tetragonal SrCu2AsSb in P4/nmm, #129
functional: SevenNet-0 (machine-learned potential)
average volume per atom: 20.8 Å³ per atom

Zr10Ga3Bi3 in P-62m
functional: TM
N(E) within ~0.4 eV of E_F: 0.652 states/eV per atom

tetragonal YTe2 in P4/nmm, #129
functional: r2SCAN
N(E) within ~0.2 eV of E_F: 0.165 states/eV per atom

orthorhombic KHg2AlS4 in I222, #23, neutral K_i defect, 32 atoms per supercell, pure elements as reference
functional: r2SCAN
E_form: -0.45 eV

rhombohedral Zn3Al(11-20) surface in R-3m, #166, film thickness 5.6 Å
functional: SevenNet-0 (machine-learned potential)
γ_surf: 0.76 J/m2

Ca3Zn2Ge4 in C2/m
functional: r2SCAN+D3(BJ)
N(E) within ~0.2 eV of E_F: 0.179 states/eV per atom

tetragonal ordered CdSe0.6Te0.4 in I-4m2, #119
functional: r2SCAN
cell length a: 4.467 Å
lattice parameter c: 31.38 Å

monoclinic IrPd3Ni4Si8 in Cm, #8, neutral Vac_Ni defect (site 2 of 3), 32 atoms per supercell, pure elements as reference
functional: r2SCAN
E_form: 2.11 eV

SrZn2P2 in P-3m1
functional: HSE06
calculated band-gap energy: 1.52 eV
lab value: band gap = 1.7 eV (powder, diffuse reflectance)

MoO3-II in P21/m, #11, Ga_Mo defect, 1 in every 8 substituted
functional: HSE06
remark: doubtful: it includes the strain energy of another functional's geometry
substitution energy E_sub: 4.11 eV

monoclinic ordered WS1.5Te0.5 in C2/m, #12
functional: PET-MAD-S 1.6+D3(BJ) (machine-learned potential)
incompressibility: 50 GPa

CuZnF5 in C2/c, O substituting for F (site 1 of 3), 1 in 20
functional: HSE06
remark: not the ground state
calculated highest occupied to lowest unoccupied eigenvalue gap: 2.257 eV
net magnetic moment of the simulation cell (spin only): 9 μB
max. atomic spin moment m_s: 1.328 μB

monoclinic Au7CuIn2Sb2 in C2/m, #12, neutral Cu_i defect, simulation box of 24 atoms
functional: r2SCAN
remark: doubtful: the cells may differ in a second way, such as a distortion that only some of them made, so their differences needn't come from the stated change
N(E) within ~0.4 eV of E_F: 0.375 states/eV per atom

tetragonal Y2CuGa in P4/mmm, #123
functional: r2SCAN+SOC
enthalpy of formation: -0.46 eV atom⁻¹

rhombohedral CsRbInBiI6 in R3, #146
functional: AM05
remark: doubtful: it includes the strain energy of another functional's geometry
ΔH_mix relative to Cs2InBiI6 (R3) and Rb2InBiI6 (R3): 0.809 meV atom⁻¹

monoclinic CoNi2Al4(001) surface in C2/m, #12, film thickness 12.4 Å
functional: SOGGA
work function φ: 4.69 eV

cubic ScCoPtGa(110) surface in F-43m, #216, film thickness 4.3 Å
functional: PBEsol+DMFT
maximum PM-phase persistent d-shell moment: 0.251 μB
highest instantaneous on-site magnetic moment of the d electrons: 1.437 μB
quasiparticle mass renormalisation: 1.306

orthorhombic Pt6Pd5Ga in Immm, #71
functional: r2SCAN
N(E) within ~0.4 eV of E_F: 1.156 states/eV per atom

tetragonal Zr2CuAu3 in P4mm, #99
functional: PBEsol
average volume per atom: 17.5 Å³ per atom

monoclinic Fe2Nb2O7(010) surface in C2/m, #12, film thickness 8.1 Å
functional: r2SCAN+rVV10
valence band maximum below the vacuum level: 4.86 eV

orthorhombic Ti4N3 in Cmmm, #65, W_Ti defect (5-fold site), 1 in every 16 substituted
functional: vdW-DF2
N(E) within ~0.4 eV of E_F: 0.522 states/eV per atom

cubic IrPt3 in Pm-3m, #221, neutral Ir_Pt defect, supercell of 32 atoms, under iridium-rich conditions
functional: MACE-MPA-0 (machine-learned potential)
E_form: 0.14 eV

Ru6Ta3Mo3Ni4 in Fmm2
functional: r2SCAN
N(E) within ~0.4 eV of E_F: 0.879 states/eV per atom
ΔH_mix relative to Ru3Mo3Ni2 (P4mm) and Ru3Ta3Ni2 (P4mm): -27.62 meV atom⁻¹

tetragonal SbVO4 in I41md, #109
functional: AK13
max. atomic spin moment m_s: 1.963 μB

CaAuSb, (10-10) thin film, about 8 Å thick, with indium in place of the outermost gold
functional: N12-SX
calculated band-gap energy: 0.00 eV

orthorhombic InPd4Sb3(010) surface in Imm2, #44, film thickness 11.2 Å
functional: r2SCAN+SOC
remark: doubtful: it includes the strain energy of another functional's geometry
γ_surf: 1.07 J/m2

tetragonal BaAuIn2Ge in I4mm, #107, neutral Vac_In defect, 25 atoms per supercell, pure elements as reference
functional: BEEF-vdW
remark: doubtful: it includes the strain energy of another functional's geometry
E_form: 0.47 eV

cubic V6PtAl in Pm-3, #200, neutral C_i defect, simulation box of 32 atoms
functional: HISS
N(E) within ~0.4 eV of E_F: 0.585 states/eV per atom

tetragonal Mg4Ag5Bi(110) surface in P4/mmm, #123, film thickness 7.1 Å
functional: r2SCAN+D4+SOC
N(E) within ~0.2 eV of E_F: 0.374 states/eV per atom

orthorhombic Pd3Ag2Sn(010) surface in Cmmm, #65, film thickness 12.3 Å
functional: HSE06
N(E) within ~0.2 eV of E_F: 0.188 states/eV per atom

monoclinic Ga8Al3 in C2/m, #12
functional: LDA
N(E) within ~0.4 eV of E_F: 0.404 states/eV per atom

cubic Ti3Al in Pm-3n, #223, Hg_Al defect, 1 in every 8 substituted
functional: PET-OMAD-S (machine-learned potential)
substitution energy E_sub: 0.02 eV